Simulation summary

Calculations on a Sc atom occupying a Ca lattice site (next to 4 Ca and 12 Pt) in Ca₃Pt₈In (space group Cm) (site fraction 1/9) with DFT-r2SCAN yield a lattice constant a of 9.316 Å, a lattice constant b of 5.379 Å, a lattice constant c of 9.325 Å, a mean distance from the doped site to its 16 nearest neighbours of 3.166 Å and a change in volume per atom of -0.547 %.
With DFT-r2SCAN, we obtain for a neutral Cu interstitial in K₄AuCuAs₂ (space group C2/m) (32-atom cell, chemical potentials of the pure elements) a formation energy of 2.24 eV.
With DFT (LDA), we obtain for TiNi₄Cu (space group F-43m) a density of states within about 0.4 eV of the Fermi level of 0.750 states/eV per atom.
With DFT-PBEsol, we obtain for neutral B in an interstitial position in MgPt₅Ag₂ (space group C2/m) (32-atom host supercell) a density of states within about 0.4 eV of the Fermi level of 0.610 states/eV per atom.
With DFT (LDA), we obtain for a Ti atom occupying a Sc lattice site (site 2 of 2) in YSc₂GaN₄ (space group Pm) (site fraction 1/8) (remark: doubtful: it includes the strain energy of another functional's geometry) a substitution energy of 0.89 eV.
With DFT-r2SCAN, we obtain for the (110) surface of AgHS (space group Ama2) (10.8 Å film) a distance between the film's outermost nuclei of 10.67 Å and a shortest distance between two atoms of 1.344 Å.
With WC, we obtain for the neutral Cu vacancy in LiCu₃MnSe₄ (space group P-43m) (36-atom host supercell) a density of states within about 0.4 eV of the Fermi level of 0.531 states/eV per atom, a spin polarisation near the Fermi level of 64.30 %, a net spin moment of the cell of 11.02 μB and a largest spin moment on one atom of 3.219 μB.
With DFT-HSE06, we obtain for the (100) surface of Pd4Au3Sn (space group I4/mmm) (6.3 Å film) a work function of 4.84 eV.
With SevenNet-l3i5 (machine-learned potential), we obtain for TaIrCu₂Ni₂ (space group Imm2) a shear modulus (Hill average) of 45.09 GPa, a Young's modulus (Hill average) of 125.2 GPa, a highest zone-centre vibration of the computed cell of 396.8 cm⁻¹, an energy of mixing from TaIrCu4 and TaIrNi4 in the F-43m structure of -7.096 meV/atom, a Poisson's ratio (Hill average) of 0.388 and a longitudinal speed of sound in a polycrystal of 4.257 km/s.
Calculations on a (110)-oriented CsCl-type YAl surface (7.6 Å thick) with DFT (LDA) yield a density of states within about 0.2 eV of the Fermi level of 1.146 states/eV per atom.
Calculations on a sheet of orthorhombic CuGeO₃ (space group Pmma) (1 ML) with LDA+U (remark: not the ground state) yield a theoretical band gap of 0.94 eV. As measured, bulk CuGeO3 (orthorhombic chain germanate, Pmma) has a band gap of 3.5 eV (optical absorption).
Calculations on LaIrSn3 (space group I4mm) with PET-OMAD-S (machine-learned potential) (remark: without LO-TO splitting) yield a highest zone-center phonon of 223 cm-1.